In experiments on MgCl2 (R-3m), the volume is 21.88 Å³/atom (diffraction). When CdCl2-type magnesium chloride is calculated with LDA, the mean atomic volume is 20.9 Å^3/atom.